Computed values

crystal & space group & system & method & result & experimental value \\
\hline
hexagonal BN & No. 187 & +3% (0001) biaxial strain & PBE0@PBE & calculated energy band gap 6.19 eV & unstrained BN (P-6m2): optical gap 6.04 eV (deep-UV cryogenic micro-photoluminescence of the exciton) \\
cubic V$_3$Rh & No. 223 & - & GGA-PBEsol & mean atomic volume 13.1 Å^3/atom & volume 13.54 Å³/atom (diffraction) \\
tetragonal TaMo$_2$ & No. 139 & - & EAM (force field) & G$_{VRH}$ 100.1 GPa; isotropic Young's modulus in the Voigt–Reuss–Hill (VRH) scheme 263.4 GPa; elastic constant C$_{11}$ 360.6 GPa; elastic constant C$_{12}$ 176.8 GPa; elastic constant C$_{13}$ 174.3 GPa; elastic constant C$_{33}$ 371.0 GPa & - \\
cubic HfCu$_2$In & No. 225 & - & PET-OMAD-S (machine-learned potential) & G$_{VRH}$ 48.40 GPa; isotropic Young's modulus in the Voigt–Reuss–Hill (VRH) scheme 128.7 GPa; elastic constant C$_{11}$ 163.2 GPa; elastic constant C$_{12}$ 107.2 GPa; elastic constant C$_{44}$ 69.84 GPa; Hill-averaged Poisson ratio 0.330 & - \\
vacancy-ordered double perovskite Cs$_2$TeI$_6$ & - & under 0.5 GPa pressure & GLLB-SC & calculated minimum direct band gap 2.556 eV & - \\
B3N2P & I-4m2 & - & GGA-PBE & G$_{VRH}$ 249.0 GPa; isotropic Young's modulus in the Voigt–Reuss–Hill (VRH) scheme 568.0 GPa; elastic constant C$_{11}$ 591.8 GPa; elastic constant C$_{12}$ 50.32 GPa; elastic constant C$_{13}$ 132.4 GPa & - \\
HfTaC2 & P4/mmm & - & GGA-PBE & density of states within about 0.2 eV of the Fermi energy 0.267 states/eV per atom; mean Fermi speed 7.952 10⁵ m/s & - \\
AlB2-type HfB2 & P6/mmm & - & GGA-PBEsol & compression modulus 264 GPa & bulk modulus 210 GPa (298 K, derived from measured Young's and shear moduli; common value for TiB2, ZrB2 and HfB2) \\
monoclinic ordered NbAs$_{0.5}$P$_{1.5}$ & No. 8 & - & GGA-PBEsol & S-wave velocity of the polycrystalline material 4.188 km s⁻¹; elastic-constant Debye temperature T$_D$ 545.9 K & - \\
NaI & Fm-3m & - & GGA-PBEsol & compression modulus 18 GPa & bulk modulus 16.1 GPa (295 K, average of room-temperature measurements in Landolt-Börnstein) \\
cubic Ag$_3$Rh & No. 221 & - & GGA-PBEsol & compression modulus 149 GPa & - \\
hcp Zn & - & - & PET-OMAD-S (machine-learned potential) & compression modulus 80 GPa & bulk modulus 59.8 GPa (hcp) \\